First-principles data

Ag2Cl6CsY in R-3
functional: r2SCANh+SOC
theoretical bandgap: 4.5 eV

AlCa2F8 in C2/m, +4.5% shear, axes [100] and [010]
functional: HSE06
theoretical bandgap: 0.0 eV

cristobalite-type GeO2 in P41212, -1.5% isotropic strain within the (100) plane
functional: PBEsol
ε(0): 6
observed: unstrained GeO2 (P42/mnm): static permittivity 14.5 (single crystal, in the basal plane, infrared reflectance)

Ga2SeTe2 in R-3m, lattice parameters set to Sb2SeTe2 values
functional: HSE06
theoretical bandgap: 0.0 eV
observed: unstrained Ga2SeTe2 (defect zincblende with ordered vacancy planes, F-43m): band gap 1.22 eV (optical transmission and reflectance)

As2Li3Sc in P-3m1
functional: r²SCAN
E_f: -1.1 eV atom⁻¹

Li2MgSSe3Si in P1
functional: r²SCAN
remark: doubtful
electron effective mass m*: 0.49 m_0

Pt3Y2Zn in R-3m
functional: r²SCAN
calculated density: 12.47 g/cm^3
mean NN distance: 2.758 Å
cell length a: 5.539 Å
lattice constant c: 12.46 Å
mean distance d_avg of the 12 nearest atoms from the Pt site: 2.928 Å

Be2Cd2SeTe3 in P3m1
functional: PET-OMat-S (machine-learned potential)
elastic modulus C44: 17.98 GPa
Poisson's ratio from the Hill-averaged bulk and shear moduli: 0.328
longitudinal sound velocity vl (polycrystalline): 3.555 km s⁻¹
aggregate shear-wave velocity VS: 1.800 km s⁻¹
Debye temperature from elastic constants: 198.5 K

C4MoSi2W in P3m1
functional: OFR2
E_f: 0.1 eV atom⁻¹

AcCsF4 in P4/mmm, +1% strain applied along the [001] axis
functional: r²SCAN
strain-induced change in total energy: 0.432 meV atom⁻¹
uniaxial stress (tension positive): 0.656 GPa

PdPt5 in C2/m
functional: BEEF-vdW
electronic density of states near the Fermi level (within about 0.2 eV): 1.985 states/eV per atom

Ca2N3V in C2/c, lattice parameters set to Ca2NbN3 values
functional: HSE06
theoretical minimum vertical band gap: 1.633 eV